Computed values

DFT (PBEsol) run on Sc2Fe3Si (P63/mmc) (remark: the magnetic order is undecided) finished: largest atomic moment = 1.45 μB, magnetisation = 0.00 T, size of the spin polarisation at Fermi level = 0.00 %, lead of parallel spins over the best other order = -3 meV per magnetic atom
r²SCAN+rVV10 run on RhTiS3 (P3) (remark: the magnetic order is undecided) finished: largest atomic moment = 0.20 μB, magnetisation = 0.01 T, size of the spin polarisation at Fermi level = 7 %, lead of parallel spins over the best other order = 0.0 meV per magnetic atom
DFT (r2SCAN) run on Cu2Ga2O5 (P-1, No. 2) finished: largest atomic moment = 0.60 μB, magnetisation = 0.00 T, lead of parallel spins over the best other order = -60 meV per magnetic atom
DFT (r2SCAN) run on V11MnCN5H2 (Cm, No. 8) (remark: the magnetic order is undecided) finished: largest atomic moment = 2.69 μB, magnetisation = 0.14 T, size of the spin polarisation at Fermi level = 14 %, lead of parallel spins over the best other order = 0.3 meV per magnetic atom
DFT (r2SCAN) run on Ba2Ti2Te5 (I4/mmm, No. 139) finished: largest atomic moment = 0.99 μB, magnetisation = 0.00 T, size of the spin polarisation at Fermi level = 0.00 %, lead of parallel spins over the best other order = -6 meV per magnetic atom
r²SCAN+rVV10 run on Mn2HfSe4 (Pbam, No. 55) finished: largest atomic moment = 4.28 μB, magnetisation = 0.00 T, lead of parallel spins over the best other order = -139 meV per magnetic atom
DFT (r2SCAN) run on Nb4MnFeGe (P2/m) finished: largest atomic moment = 2.83 μB, magnetisation = 0.00 T, size of the spin polarisation at Fermi level = 0.00 %, lead of parallel spins over the best other order = -13 meV per magnetic atom
DFT (r2SCAN) run on PdAs2O6 (P-31m, No. 162) finished: largest atomic moment = 1.36 μB, magnetisation = 0.00 T, lead of parallel spins over the best other order = -49 meV per magnetic atom [experiment: ordered moment 1.92 μB (for Pd, at 5 K, by neutron diffraction, on a powder)]
r²SCAN+U run on La2NiO5 (Pc, No. 7) (remark: the magnetic order is undecided) finished: largest atomic moment = 1.55 μB, magnetisation = 0.11 T, lead of parallel spins over the best other order = 0.0 meV per magnetic atom
r²SCAN+rVV10 run on FeSnAs (P-3m1, No. 164) finished: largest atomic moment = 2.84 μB, size of the spin polarisation at Fermi level = 25 %
r²SCAN+U run on ZnPtCrO3 (P3m1) (remark: the magnetic order is undecided) finished: largest atomic moment = 2.47 μB, magnetisation = 0.51 T, size of the spin polarisation at Fermi level = 4 %, lead of parallel spins over the best other order = 0.0 meV per magnetic atom
DFT (r2SCAN) run on Ca4O3 (P4/mmm, No. 123) (remark: the magnetic order is undecided) finished: largest atomic moment = 0.11 μB, magnetisation = 0.02 T, size of the spin polarisation at Fermi level = 47 %